DFT results

compound; symmetry; system; expt.; method; unit-cell parameter a [Å]; lattice parameter b [Å]; c [Å]; crystallographic density Dx [g/cm^3]; mean NN distance [Å]; shortest bond length from O to its first coordination sphere [Å]
MgCu2O3; Pmmn; +1.5% isotropic strain within the (001) plane; MgCu2O3 (Pmmn): a = 4, b = 9.35, c = 3.19 Å (diffraction, on the paper's own axes); PBEsol; 4.081; 9.458; 3.137; 5.468; 1.927; 1.887